First-principles data

Formula	Space group	Case	Functional	Remark	Result	measured
spinel ZnFe₂O₄	Fd3̄m	-	revPBE+D3	the highest polar mode's	TO phonon at Γ 482 cm⁻¹	-
rock-salt ZrN	Fm3̄m	-	r2SCAN+D4	-	volume 12.0 Å³/atom	volume 11.99 Å³/atom (diffraction)
Ag3VO4	C2/c	on the r2SCAN structure	HISS	-	calculated band gap 2.65 eV	-
L21 Pd₂TiIn	-	-	r2SCAN+D4	-	spin moment of Ti 0.00 μB	-
Cs₂Hg₃I₈	Cm	-	vdW-DF2	-	formation energy -0.66 eV/atom	-
rhombohedral CsGeBr3	R3m	-	PBEsol	-	volume 33.6 Å³/atom	-
rutile MnF₂	-	-	r2SCANh	-	calculated least direct gap 4.27 eV	band gap 9.0 eV (rutile)
ordered In₀.₅Al₀.₅P	I4̄2d	-	BLYP	-	volume 24.4 Å³/atom	-
Cr7C3	Pnma	-	revPBE	-	spin moment of Cr 0.00 μB	-
RuO2	P42/mnm	-	LDA	-	formation energy -1.39 eV/atom	formation enthalpy -305 kJ/mol (tetragonal, 298 K)
K₃SmGa₃B₁₂S₁₂I	P6₃22	using the r²SCAN-relaxed structure	G0W0 and the Bethe-Salpeter equation, for the lowest exciton, which may be dark or indirect	4f levels left out	calculated optical gap 3.86 eV	optical gap 2.35 eV (diffuse reflectance)
orthorhombic Sb2Se3	Pnma	-	revPBE+D3	-	static dielectric constant 89.7	static permittivity 110 (at 10 GHz, approximate)
beta-Ge₃N₄	P6₃/m	-	r2SCAN	-	formation energy -0.16 eV/atom	Ge3N4 (phase not stated): formation enthalpy -61.9 kJ/mol (298 K)
rhombohedral Bi2Te3	R-3m	on the r2SCAN+rVV10 structure	TASK	-	calculated least direct gap 1.15 eV	smallest direct gap 0.18 eV
CsCl-type TmZn	-	-	BEEF-vdW	-	volume 22.0 Å³/atom	volume 21.70 Å³/atom (diffraction)
K2Au2SnS4	P-1	-	r2SCAN	-	volume 27.5 Å³/atom	volume 26.85 Å³/atom (diffraction)
Gd4GaSbS9	Aea2	-	RPBE	-	formation energy -1.49 eV/atom	-
α-AgGaO₂	R3̄m	-	vdW-DF3-opt2	-	calculated band gap 0.63 eV	band gap 2.5 eV (3-layer polytype, powder, diffuse reflectance)
Ni2NbAl	Fm-3m	-	vdW-DF2	-	volume 14.2 Å³/atom	-
Tl2Cu2SnS4	Ibam	-	vdW-DF-cx	-	lattice constant a 5.255 Å; lattice constant b 11.279 Å; lattice constant c 13.408 Å	a = 5.379, b = 11.268, c = 13.413 Å (175 K, diffraction, on the paper's own axes)
B2 CoAl	Pm-3m	-	r2SCAN	-	bulk modulus 178 GPa	bulk modulus 162 GPa (CsCl type)
trigonal LiNbO₃	-	-	HSE06	-	isotropic shear modulus 65.4 GPa; isotropic Young's modulus 165 GPa; isotropic Poisson's ratio 0.261; elastic constant C11 205 GPa; elastic constant C12 61.0 GPa; elastic constant C13 66.0 GPa	shear modulus 68 GPa, Young's modulus 170 GPa, Poisson's ratio 0.25, C11 200 GPa (trigonal, single crystal, 298 K, adiabatic), C12 55 GPa (single crystal, 298 K), C13 75 GPa (trigonal, single crystal, 293 K, ultrasonic)
CeS	Fm-3m	-	rVV10	-	bulk modulus 73 GPa	bulk modulus 82 GPa (static compression)
rock-salt CaSe	Fm-3m	-	AM05	-	isotropic shear modulus 33.8 GPa; isotropic Young's modulus 82.8 GPa; isotropic Poisson's ratio 0.223; elastic constant C11 112 GPa; elastic constant C12 18.8 GPa; elastic constant C13 18.8 GPa	-
Aurivillius-phase SrBi₂Nb₂O₉	Cmc2₁	-	revPBE+D3	the highest polar mode's	TO phonon at Γ 864 cm⁻¹	-
rock-salt YbS	Fm3̄m	-	r2SCAN+rVV10	-	TO phonon at Γ 236 cm⁻¹	zone-centre TO phonon 203 cm⁻¹ (77 K, IR)
eitelite Na₂Mg(CO₃)₂	-	-	r2SCAN0	-	calculated least direct gap 8.05 eV	-
cubic SiP₂O₇	Pa3̄	-	BLYP	without LO-TO splitting	highest zone-center phonon 1288 cm-1	highest zone-centre phonon 1234 cm⁻¹ (cubic, polycrystal, Ag mode, Raman spectroscopy)
orthorhombic PrScO₃	-	using the r²SCAN-relaxed structure	r2SCAN with its own U and V	4f levels left out	calculated band gap 5.50 eV	band gap 4.74 eV
La₅Ge₃	P6₃/mcm	-	optB88-vdW	-	volume 30.2 Å³/atom	-
zircon-type YAsO4	I41/amd	-	r2SCAN+D4	-	volume 13.0 Å³/atom	volume 12.40 Å³/atom (diffraction)
Co2TiSi	Fm-3m	-	revTPSS	-	lattice constant a 5.688 Å	a = 5.743 Å